PbAs2O4 (P21/c): theory against experiment

### Volume
| source | value | notes |
|---|---|---|
| DFT (r2SCAN) | 17.44 Å³/atom | calculated |
| r2SCAN+rVV10 | 16.44 Å³/atom | calculated |
| expt. | 16.76 Å³/atom | diffraction |